Computed values

| crystal | symmetry | theory | remark | formation energy [eV per atom] | lab value |
|---|---|---|---|---|---|
| Hg2ZnS3 | P3m1 | MACE-MPA-0 (machine-learned potential) | - | -0.3 | - |
| SnWO5 | #107 | DFT-PBE | doubtful: it includes the strain energy of another functional's geometry | -1.6 | - |
| stishovite (SiO2) | P42/mnm | DFT (r2SCAN) | doubtful: it includes the strain energy of another functional's geometry | -2.9 | formation enthalpy = -3.0207 eV/atom (stishovite, 298 K) |
| NbAs2 | #139 | DFT-PBEsol | doubtful: it includes the strain energy of another functional's geometry | -0.5 | - |
| BaRu2Sb2S | #123 | DFT-PBEsol | - | -0.4 | - |
| ZrNbN2 | #156 | DFT-PBE | - | -1.4 | - |
| hexagonal Mg2Ni | - | DFT (LDA) | - | -0.2 | formation enthalpy = -36.3 kJ/mol (calorimetry) |
| CaSnSe2 | R-3m | DFT-PBE | - | -1.2 | - |